DFT results

[DFT (r2SCAN)] AgIn₂ (P6₃/mmc): cell volume per atom = 22.5 A^3/atom [expt.: AgIn2 (I4/mcm): volume = 22.17 Å³/atom (diffraction)]
[sX-LDA] Zn₂GaNO₂ (Cmc2₁): calculated bandgap energy = 2.50 eV
[r2SCAN+rVV10] TiSn₂S₆ (C2/m) (remark: doubtful): electron effective mass = 0.98 m_e
[GW (G0W0 from PBEsol)] ordered Al₀.₅In₀.₅P (Pmn2₁): calculated bandgap energy = 2.16 eV [expt.: Al0.5In0.5P (zincblende random alloy, F-43m): smallest direct gap = 2.6 eV (film, low-temperature optical absorption)]
[PET-OMat-S (machine-learned potential)] WRuCu₂ (I4̄m2): frequency of the lowest Γ-point optical mode (negative values denote imaginary frequencies) = 135.8 cm-1
[hybrid DFT (HSE06)] SrAg₂SiSSe₃ (P1): cell volume per atom = 24.6 A^3/atom
[PET-OMat-S (machine-learned potential)] B1 BaTe, (110)-plane biaxial strain: +3%: strain energy = 12.25 meV per atom, mean in-plane normal stress in the tension-positive convention = 1.419 GPa
[HISS] Sc₃GaO (Pmmm): near-Fermi-level density of states (DOS, window half-width ≈ 0.2 eV) = 0.376 states/eV per atom